Simulation summary

Formula	Space group	System	Theory	Result	lab value
Na2AgSbI6	R3	-	HSE06 under pressure (with r2SCAN's cells and pressures)	HSE06 band gap volume deformation potential -0.69 eV	-
AgCoF3	R-3c	start: r²SCAN	spin-polarised G0W0@r2SCAN (with PBEsol+U's spin-orbit coupling added)	fundamental gap from one-shot GW on top of r2SCAN with SOC included 3.25 eV; splitting between majority- and minority-spin CBMs in r²SCAN-based G0W0 with spin-orbit interaction 0.00 eV; position of the lowest empty d state relative to the CBM from r²SCAN-based G₀W₀ with spin-orbit coupling 2.28 eV	-
MgCdS2	F-43m	-	r2SCAN+rVV10	net magnetization 0.00 μ_B/atom	-
AcPd2As2	I4/mmm	-	DFT (r2SCAN)	heat of formation -0.97 eV per atom	-
Au2HfCl4F2	Fmmm	-	r2SCAN+rVV10	net magnetization 0.00 μ_B/atom	-
CsSnI3	R-3m	-	hybrid DFT (HSE06)	theoretical smallest direct gap 2.24 eV	-
AgCd2GaO4	I-42m	-	hybrid DFT (HSE06)	heat of formation -1.13 eV per atom	-
LiHS	Ama2	-	G0W0 with the Bethe-Salpeter equation (from r2SCAN)	theoretical G0W0+BSE optical gap 5.51 eV; lowest direct exciton energy (G0W0+BSE) 5.51 eV; theoretical electron–hole binding energy counted in the optical gap E_opt 0.77 eV	-
B-Ta2O5	-	spin-unpolarized	r2SCAN+U	volume 12.0 Å³/atom	Ta2O5 (Pmmm): volume = 12.73 Å³/atom (diffraction)
LaF3	P63/mmc	-	PBE0	heat of formation -4.37 eV per atom	LaF3 (P-3c1): formation enthalpy = -1732 kJ/mol
NaSrCu2F7	C2/c	-	DFT (r2SCAN)	net magnetization 0.00 μ_B/atom	-
HfNi6Si	P4/mmm	-	DFT (r2SCAN)	volume 11.5 Å³/atom	-